Simulation summary

hexagonal close-packed Ti
functional: vdW-DF2
longitudinal speed of sound: 6.08 km/s
transverse speed of sound: 3.12 km/s
Debye temperature: 397 K
observed: longitudinal speed of sound = 6.07 km/s (polycrystal, 295 K), transverse speed of sound = 3.19 km/s (polycrystal), Debye temperature = 426 K (hcp, 0 K, calorimetric)

ZnSc2S4 [Fd-3m]
functional: revPBE+D3
volume: 19.9 Å³/atom

chalcopyrite-type ZnSnP2
functional: rev-vdW-DF2
volume: 22.9 Å³/atom

topaz-OH (Al2SiO4(OH)2) [#62]
functional: revPBE
volume: 8.6 Å³/atom

lawrencite (FeCl2) [R-3m]
functional: HSE06+D3
remark: D3 may have made this false
lattice constant a: 3.559 Å
lattice constant c: 17.224 Å
observed: a = 3.579 Å (CdCl2 type)

antigorite m = 17 (Mg48Si34O85(OH)62)
functional: PBE+D3
remark: it relaxed far from the starting structure
isotropic shear modulus: 39.3 GPa
isotropic Young's modulus: 98.4 GPa
isotropic Poisson's ratio: 0.253
elastic constant C11: 97.7 GPa
elastic constant C12: 16.4 GPa
elastic constant C13: 18.8 GPa

Ag2Nb(S2)(P2S6) [#62]
functional: HSE06+D3
theoretical least direct gap: 2.60 eV

B1 SrS
functional: B3LYP
theoretical least direct gap: 4.50 eV
observed: smallest direct gap = 4.83 eV (NaCl type, single crystal, 2 K, direct gap at X point)

rhombohedral Sb2Te3
functional: r²SCAN0
bulk modulus: 22 GPa
observed: bulk modulus = 40 GPa (equation of state with B' = 4.0)

PbO-type FeTe
functional: optB86b-vdW
spin moment of Fe: 2.24 μB
observed: ordered moment = 2 μB (for Fe, approximate, slightly off-stoichiometric)

CeVO4 [#141]
functional: LDA
isotropic shear modulus: 45.1 GPa
isotropic Young's modulus: 122 GPa
isotropic Poisson's ratio: 0.352
elastic constant C11: 246 GPa
elastic constant C12: 45.8 GPa
elastic constant C13: 88.4 GPa

Mn3O4 [I41/amd]
functional: r²SCAN0
spin moment of Mn: 4.09 μB
observed: ordered moment = 4.65 μB (for Mn, the largest, on the Mn²⁺ site, at 4.2 K, by neutron diffraction)

MoOCl2 [#12]
functional: HSE06
lattice constant a: 14.915 Å
lattice constant b: 3.754 Å
lattice constant c: 6.591 Å
cell angle β: 104.69 degrees
observed: a = 12.721, b = 3.755, c = 6.524 Å (monoclinic NbOCl2-type layered, on the paper's own axes)

pyrite-type NiS2 [#205]
functional: optB88-vdW
isotropic shear modulus: 49.1 GPa
isotropic Young's modulus: 126 GPa
isotropic Poisson's ratio: 0.283
elastic constant C11: 152 GPa
elastic constant C12: 69.1 GPa
elastic constant C13: 69.1 GPa

Pt2B [#194]
functional: RPBE
formation energy: -0.19 eV/atom

grossular (Ca3Al2Si3O12)
functional: revPBE+D3
lattice constant a: 11.868 Å
observed: a = 11.851 Å (garnet, 298 K, X-ray diffraction)

Bi2Mo2O9 [P21/c]
functional: BLYP
remark: without LO-TO splitting
highest zone-center phonon: 888 cm-1

xenotime TmPO4
functional: HSEsol
highest phonon at Γ with LO-TO splitting: 1228 cm⁻¹

Na2Mg(CO3)2 [R-3]
functional: rev-vdW-DF2
theoretical band gap: 4.49 eV

LiN3 [C2/m]
functional: rev-vdW-DF2
bulk modulus: 38 GPa
observed: bulk modulus = 19.1 GPa (equation of state)

BaNiF4 [Cmc21]
functional: PBE+U
remark: of the electrons alone, at long wavelengths
refractive index: 1.58
birefringence: 0.0461

LaRh [#63]
functional: HSE06
volume: 23.3 Å³/atom

MnWO4 [P2/c]
functional: revPBE+D3
remark: D3 may have made this false
isotropic shear modulus: 55.2 GPa
isotropic Young's modulus: 144 GPa
isotropic Poisson's ratio: 0.308
elastic constant C11: 185 GPa
elastic constant C12: 81.6 GPa
elastic constant C13: 95.9 GPa

CaCu5-type LaNi5
functional: r²SCAN+D3
lattice constant a: 4.929 Å
lattice constant c: 3.920 Å
observed: a = 5.016, c = 3.983 Å (D2d)

Be [P63/mmc]
functional: B3LYP
bulk modulus: 124 GPa
observed: bulk modulus = 110 GPa (hcp)

LaCuOTe [#129]
functional: HSE06+D3
theoretical least direct gap: 2.11 eV
observed: band gap = 2.3 eV (ZrCuSiAs type, direct)

Eu3S4 [I-43d]
functional: r²SCAN0
volume: 22.5 Å³/atom
observed: volume = 20.52 Å³/atom (diffraction)

L12 YPd3 [Pm-3m]
functional: rVV10
lattice constant a: 4.159 Å
observed: a = 4.076 Å (ordered Cu3Au type)

CeSi [Pnma]
functional: vdW-DF-cx
volume: 22.7 Å³/atom
observed: volume = 24.42 Å³/atom (diffraction)

half-Heusler TiPtSn
functional: optB86b-vdW
lattice constant a: 6.188 Å
observed: a = 6.16 Å (diffraction)

HfB2O5 [P21/c]
functional: revPBE
bulk modulus: 208 GPa
observed: bulk modulus = 223 GPa (single crystal, synchrotron single-crystal X-ray diffraction in a diamond anvil cell)

Fe2As [#129]
functional: optB86b-vdW
elastic constant C33: 306 GPa
elastic constant C44: 23.1 GPa
elastic constant C66: 57.2 GPa